Compound & Symmetry & Case & Theory & Calculated VBM–CBM gap [eV] & measured \\
\hline
(0001)-oriented InGaO$_{3}$ surface & R$\bar{3}$, no. 148 & 18.8-Å-thick slab & PBE0@PBE & 4.00 & bulk InGaO3 (β-Ga2O3 type, C2/m): band gap = 3.3 eV (approximate) \\
In2AlN3 & Imm2 & (010) surface, 10.2 Å film & HSE06@PBE & 1.64 & - \\
In$_{2}$Sb$_{2}$Te$_{5}$Se & - & 2D sheet & HSE06 & 0.87 & - \\
(001)-oriented rutile tin dioxide surface & - & 6.4-Å-thick slab & PBEsol & 0.83 & bulk SnO2 (rutile, P42/mnm): band gap = 3.54 eV (298 K, direct) \\
AlTaO4 & C2/m & (110) surface, 7.2 Å film & HSE06@PBE & 5.90 & - \\
magnesium tantalate (MgTa$_{2}$O$_{6}$) & P4$_{2}$/mnm, no. 136 & - & HSE06@PBE & 4.80 & band gap = 4.28 eV (absorption edge in optical transmission) \\
rock-salt HfC & Fm-3m & (001) surface, 4.7 Å film & PBE+SOC & 0.00 & - \\
(010)-oriented In$_{2}$ScYN$_{4}$ surface & Cm, no. 8 & 5.0-Å-thick slab & r2SCAN & 0.00 & - \\
(10$\bar{1}$0)-oriented wurtzite magnesium selenide surface & - & 11.0-Å-thick slab & HSE06@PBE & 3.59 & bulk MgSe (zinc blende, F-43m): band gap = 4.05 eV (300 K) \\
(001)-oriented GaCsS$_{2}$-mC16 surface & - & 13.8-Å-thick slab & HSE06 & 3.69 & - \\
Mg$_{5}$S$_{4}$Se & R3m, no. 160 & - & r2SCAN & 3.40 & - \\
Li3Al2GaS6 & C2 & - & HSE06 & 3.04 & - \\
Zn$_{4}$Cd$_{3}$MgSe$_{8}$ & P3m1, no. 156 & - & HSE06@PBE & 1.74 & - \\
white tin (tin) & - & (110)-oriented surface, 16.5-Å-thick slab & PBEsol & 0.00 & bulk Sn (I41/amd): band gap = 0 eV (a metal, no gap) \\
(110)-oriented Ga$_{3}$P$_{2}$As surface & Cmc2$_{1}$, no. 36 & 11.4-Å-thick slab & HSE06@PBE & 2.02 & - \\
AlGaAu & - & film, in (110) orientation,, ~11 Å thick, outermost Al replaced by In & WC & 0.00 & - \\